Computed values

crystal, space group, case, expt., theory, remark, volume per atom [Å³ per atom]
stannite-type ZnCu2SiTe4, -, -1.5% uniaxial deformation along [110], -, hybrid DFT (HSE06), doubtful: the cell isn't fully relaxed, 26.4
monoclinic AgSb3S6, "C2/m, #12", -, -, DFT (PBEsol), -, 21.8
tetragonal AlAuTe2, "I-42d, #122", -, -, hybrid DFT (HSE06), -, 30.0
orthorhombic cobalt monoboride (CoB), "Pnma, #62", "(010) biaxial strain, ε = +3%", unstrained CoB (Pnma): volume 7.86 Å³/atom (diffraction), DFT (r2SCAN), -, 7.8
trigonal Al2GaP3, "P3m1, #156", at 2 gigapascals, -, DFT (r2SCAN), -, 20.0
triclinic InAlOs2O8, "P-1, #2", -, -, DFT (PBEsol), -, 10.7
AcTlSe2, R-3m, -, -, PET-OMat-S (machine-learned potential), -, 35.0
rhombohedral ordered W0.5Mo0.5Te2, "R3m, #160", -, -, rVV10, -, 26.7
monoclinic AsSeCl, "P21/m, #11", -, -, optB88-vdW, -, 24.9
tetragonal ordered ZrW0.5Mo0.5, "P4mm, #99", -, -, r2SCAN+SOC, -, 19.0
orthorhombic ordered Ge0.3Si0.7, "Imm2, #44", -, -, DFT-LDA, -, 20.6
orthorhombic Ga3AsP2, "Cmc21, #36", -, -, PET-OMat-S (machine-learned potential), -, 21.8